| formula | space group | case | theory | remark | result | observed |
|---|---|---|---|---|---|---|
| HfPtSi | F-43m | - | PBE | - | lattice constant a 6.096 Å; density 11.78 g/cm³; mean distance to the nearest neighbour 2.640 Å; shortest distance from Hf to its first shell of neighbours 2.640 Å; longest distance from Hf to its first shell of neighbours 2.640 Å | - |
| HfTiGe$_2$ | Amm2, #38 | ε$_{biax}$ = +3% in the (001) plane | SCAN | - | density of states within about 0.2 eV of the Fermi level 0.436 states/eV per atom | - |
| MnFe2Pt9 | P4/mmm | - | MACE-MPA-0 (machine-learned potential) | - | volume 15.1 Å³/atom | - |
| TiW$_2$NbSi$_4$ | Pmm2, #25 | - | LDA | - | energy of formation -0.30 eV/atom | - |
| β-Si$_3$N$_4$ | P6$_3$/m, #176 | - | LDA | doubtful: it includes the strain energy of another functional's geometry | energy relative to the P31c structure -2.31 meV/atom | - |
| SrSm$_3$Mn$_4$O$_{12}$ | Pm, #6 | - | PBE+U | - | lattice constant a 5.451 Å; lattice constant b 7.730 Å; lattice constant c 5.667 Å; β of the conventional cell 90.90 ° | - |
| La$_2$Mg$_3$Cd$_5$ | Amm2, #38 | - | MS2 | - | density of states within about 0.2 eV of the Fermi level 0.668 states/eV per atom | - |
| rocksalt RbH | Fm$\bar{3}$m, #225 | - | HSE06 | - | calculated band gap 3.92 eV | band gap = 4.91 eV (powder, optical transmission) |